formula, symmetry, system, experiment, functional, remark, result
"BeO with 41.7% cation-site Zn doping in the layered-hexagonal (h-BN-type) phase, layers held planar", -, "0 GPa, Be₂₈Zn₂₀O₄₈ quasirandom supercell, single configuration", -, DFT-LDA, not checked against measurements, lattice constant a 2.977 Å; c-axis length 4.574 Å
"(Dy, Ta) co-doped anatase TiO₂ (1 Dy_Ti + 1 Ta_Ti in 16 f.u.)", -, "most favorable arrangement found, P1 symmetry, no external stress, a ≤ b in the ideal anatase frame", -, DFT-LDA, not checked against measurements, a 3.768 Å; cell length b 3.773 Å; cell length c 9.661 Å; cell volume per formula unit 34.34 Å3; largest absolute difference between a cell angle and 90° 0.5 degrees
Nb3B4, Immm, -, "a = 3.137, b = 3.305, c = 14.82 Å (diffraction, on the paper's own axes)", DFT (PBEsol), -, a 3.1309 Å; b-axis length 3.2798 Å; unit cell dimension c 14.0311 Å
polar o-HfO₂ co-doped on the cation sublattice with La (9.38%) and V (9.38%), -, "0 GPa, Hf₂₆La₃V₃O₆₄ quasirandom supercell, single configuration", -, DFT (PBEsol), not checked against measurements; the polar phase is strongly distorted, lattice constant a 5.361 Å; b-axis length 5.044 Å; c-axis length 5.095 Å